DFT results

PET-MAD-S 1.6 (machine-learned potential) run on Y3InN2 (yttrium indium nitride) (P63/mmc) finished: volume per atom = 18.8 Å3/atom
PBEsol+U run on Li3PuO4 (I4/mmm) finished: magnetic moment = 0.38 μB/atom
PBEsol run on Ti6Tl2O (titanium thallium oxide) (Fm-3m) finished: min. optical phonon freq. at Γ (imag. as negative) = 84.04 1/cm
PBEsol run on CeS2 (P4/nmm) finished: ΔEf = -1.79 eV atom⁻¹ [observed: CeS2 (phase not stated): formation enthalpy = -153.9 kcal/mol (298 K)]
TASK run on intermetallic FePd3Pt5 (Imm2), FM spin arrangement finished: magnetic moment = 0.67 μB/atom
MACE-MPA-0 (machine-learned potential) run on Ba2MnO6Se (P4/mmm) (remark: not the ground state) finished: elastic stiffness constant C44 = 74.70 GPa, Poisson's ratio νH in the Hill approximation = 0.233, longitudinal sound speed in the polycrystalline material = 5.697 km/s, transverse wave speed cT in a polycrystalline solid = 3.362 km/s, Debye temperature (elastic) = 463.4 K
HSEsol run on C16H4Br4N4 (P-1), +1.2% biaxial strain in the (100) plane finished: theoretical energy gap = 2.28 eV
LDA run on CuInTe2 (I-42d) finished: volume per atom = 29.3 Å3/atom [observed: volume = 29.33 Å³/atom (diffraction)]
HSE06+D3 run on H8NO2PSi2 (P21/c) finished: theoretical Eg^dir = 4.393 eV
PBEsol run on intermetallic Sc4HfTaCo6 (I4/mmm) finished: theoretical energy gap = 0.00 eV
r2SCAN run on La6IrO12 (R-3), +1% biaxial strain in the (0001) plane finished: onset of the high-absorption region (α ≥ 10/μm) = 1.787 eV, reflectivity R(λ = 589 nm) = 24.73 %, index of refraction at 589 nm = 2.584, optical extinction coefficient at a wavelength of 589 nm = 0.942, index of refraction at 193 nm = 2.411, optical extinction coefficient at a wavelength of 193 nm = 0.911
r2SCAN run on HfTaV2C4 (C2/m), +4.5% uniaxial strain along [100] finished: a-axis lattice constant = 10.62 Å, b-axis length = 3.060 Å, c lattice constant = 5.325 Å, ρ_calc = 9.947 g/cm3, average nearest-neighbor distance = 2.148 Å, d_min(Hf–first shell) = 2.250 Å